- InAl2N2Sb [Imm2]: MACE-MPA-0 (machine-learned potential) volume 17 Å³ per atom
- trigonal In2GaP2Sb [P3m1]: PET-OMat-S (machine-learned potential) volume 28 Å³ per atom
- monoclinic Pb2Sn2S2TeSe [Pm], 3/3 superlattice: optB88-vdW volume 30 Å³ per atom
- rhombohedral Ti2Ni2SiGe [R3m], 1/1 superlattice: PBE volume 15 Å³ per atom
- trigonal Sc2AlGaN4 [P3m1], 2/2 superlattice: PET-OMAD-S (machine-learned potential) volume 13 Å³ per atom
- Hg2TeSe [P3m1], 4 + 4 superlattice: r2SCAN volume 33 Å³ per atom
- hexagonal Ta2NbC3 [P-62m]: PBEsol volume 11 Å³ per atom
- B2 CuPd [Pm-3m], 1/1 superlattice: LDA volume 13 Å³ per atom; vs expt.: CuPd (Pm-3m): volume = 13.34 Å³/atom (diffraction)
- trigonal RuOs [P-3m1], 2/2 superlattice: PW91 volume 14 Å³ per atom
- tetragonal In2PAs [P-4m2]: PBEsol volume 27 Å³ per atom
- trigonal ZnHgSTe [P3m1]: PBE volume 28 Å³ per atom
- monoclinic Zn2TeS [Cm]: Stillinger-Weber (force field) volume 24 Å³ per atom
- trigonal CdHgZn2S2Se2 [P3m1], 2/2 superlattice: r2SCAN volume 24 Å³ per atom
- orthorhombic Ca2PbSn5 [Pmmm]: PBEsol volume 26 Å³ per atom
- trigonal FeHgSb2 [P-3m1]: PBEsol volume 22 Å³ per atom
- Fe6NiPt [P4/mmm], 1 + 1 superlattice: PBEsol volume 12 Å³ per atom
- orthorhombic PtNiGe2 [Pmn21]: optB88-vdW volume 16 Å³ per atom
- HfTiNbN3 [P3m1]: PBEsol volume 10 Å³ per atom
- orthorhombic HfGeSi2O8 [Pmm2], 2/2 superlattice: MACE-MPA-0 (machine-learned potential) volume 10 Å³ per atom
- fcc rhodium metal: TPSS volume 14 Å³ per atom; vs expt.: volume = 13.75 Å³/atom (diffraction)
- trigonal LaBiTe2F2 [P3m1], 2/2 superlattice: PET-MAD-S 1.6 (machine-learned potential) volume 27 Å³ per atom
- monoclinic Li2MgGeO4 (lithium magnesium germanate) [C2/m]: SevenNet-0 (machine-learned potential) volume 9 Å³ per atom
- rhombohedral Ca2N (dicalcium nitride) [R-3m]: optB88-vdW volume 23 Å³ per atom; vs expt.: volume = 24.02 Å³/atom (298 K, diffraction)
- rhombohedral CoRuO3 [R3c]: PET-OMat-S (machine-learned potential) (remark: not the ground state) volume 11 Å³ per atom
- monoclinic TiPtSiGe [P21], 2/2 superlattice: optB88-vdW volume 17 Å³ per atom
- tetragonal CsRbBr2 [P4/mmm], 2/2 superlattice: PET-MAD-S 1.6+D3(BJ) (machine-learned potential) volume 37 Å³ per atom
- monoclinic Mg3Sn3S4Se2 [P2/m], 1/1 superlattice: PBE volume 23 Å³ per atom
- PdPtNi2Zn4 [Pmmm], 2 + 2 superlattice: MACE-MPA-0 (machine-learned potential) volume 13 Å³ per atom
- trigonal Al2AsP [P3m1], 4/4 superlattice: r2SCAN volume 22 Å³ per atom
- zinc-blende SiGe [F-43m], 1/1 superlattice: PET-OMat-S (machine-learned potential) volume 22 Å³ per atom
- hexagonal WMoSe2S2 [P-6m2], 2/2 superlattice: GFN1-xTB (tight binding) volume 18 Å³ per atom
- monoclinic Ta2Mo2CN [P2/m]: PBEsol volume 13 Å³ per atom